Calculated properties

marcasite iron(II) disulfide [No. 58]; DFT (r2SCAN); atomic volume: 13.5 Å3/atom [experimental value: volume 13.61 Å³/atom (diffraction)]
Hf18Ti9C27N [C2/m], no spin; DFT (r2SCAN); atomic volume: 11.7 Å3/atom
monoclinic Zr₇SnMo₁₆O₆₄ [No. 12]; rev-vdW-DF2; atomic volume: 15.6 Å3/atom
orthorhombic ScMg₅ [No. 65], (0 1 0) surface plane; DFT (r2SCAN); surface energy: 0.75 J/m2
triclinic ordered Ag₂Te₀.₅Se₂.₅ [No. 2]; hybrid DFT (HSE06); calculated E_g: 0.52 eV
orthorhombic Ga₃SiCN₃ [No. 31]; r²SCAN+rVV10; compression modulus: 208 GPa
tetragonal Ga₂AlP₃ [No. 119], (0 0 1) surface plane; DFT (r2SCAN); surface energy: 1.23 J/m2
FeTaO4 [I41md], (100) surface; DFT (r2SCAN); surface energy: 0.83 J/m2
Ni3Si [I4/mmm], (213) surface, no spin; DFT (r2SCAN); vacuum work function: 4.69 eV
LiNbO3-type lithium tantalate, point defect Ge_Ta; the study of a defect (r²SCAN, against HSE06's band edges); defect formation energy (DFE) with E_F at the center of the band gap, under defect-favoring growth conditions: 0.69 eV
Y31NbAg32 [Im-3m]; DFT (r2SCAN) (remark: the magnetic order is undecided); largest atomic magnetic moment: 1.83 Bohr magnetons; magnetisation μ_0M: 0.02 T; magnitude of the spin polarization at the Fermi level: 1 %; energy of the lowest non-ferromagnetic order relative to the ferromagnetic state: 3 meV per magnetic atom
monoclinic LaCuTeS [No. 14], point defect v_S⁰; DFT (r2SCAN); change in net magnetic moment per vacancy: 0.00 Bohr magnetons
tetragonal Ba₃AlO₅ [No. 127]; r²SCAN0; largest atomic magnetic moment: 0.43 Bohr magnetons; magnetisation μ_0M: 0.08 T
cubic Ti₂WGa [No. 225], (1 1 1) surface plane; DFT (r2SCAN); vacuum work function: 3.98 eV
SrNb2O6 [Pm-3], (100) surface; band alignment in G0W0 (on r²SCAN's bands) (remark: about 1.4 eV more on a face of like energy; the crystal distorts in a learned potential); ionization energy (G0W0): 6.72 eV; G0W0 electron affinity of the most stable surface: 3.74 eV
hexagonal Ta₅N₆ [No. 193], (112̄3) surface plane; DFT (PBEsol); vacuum work function: 3.90 eV